First-principles data

OFR2 gives Ni2AuCu3 in P4/mmm, tetragonal a mean atomic volume of 11.9 A^3/atom.

As measured, CuAl (C2/m) has a volume of 14.03 Å³/atom (diffraction). HSE06 hybrid DFT gives CuAl in Cmme, orthorhombic a mean atomic volume of 13.6 A^3/atom.

MACE-MPA-0 (machine-learned potential) predicts that WMo5N3 in P3m1, trigonal has a mean atomic volume of 11.9 A^3/atom.

DFT (PBEsol) gives MgLaAg2 in Fm-3m a mean atomic volume of 22.7 A^3/atom.

r²SCAN+D3(BJ)-ATM+SOC gives AgAlP2Se5S in P1, triclinic a mean atomic volume of 23.1 A^3/atom.

DFT-LDA predicts that Mg2AuAg in Fm-3m has a mean atomic volume of 16.8 A^3/atom.

HISS predicts that NbWRu6Si4 in I4/mmm, tetragonal (at a pressure of 4 GPa) has a mean atomic volume of 12.8 A^3/atom.

TPSS predicts that Sc3SiC in Pm-3m, cubic has a mean atomic volume of 17.3 A^3/atom.

SCAN+rVV10 predicts that MgSnPbTe3 in Imm2 has a mean atomic volume of 30.7 A^3/atom.

WC predicts that NaAu2AlF6 in R-3 has a mean atomic volume of 12.9 A^3/atom.

r2SCAN meta-GGA gives Ba4MgTe5 in R-3m, rhombohedral a mean atomic volume of 40.1 A^3/atom.

r²SCAN+rVV10+SOC gives CsPb2F5 in I4/mmm (+1.6% uniaxial strain along [100]) a mean atomic volume of 18.7 A^3/atom.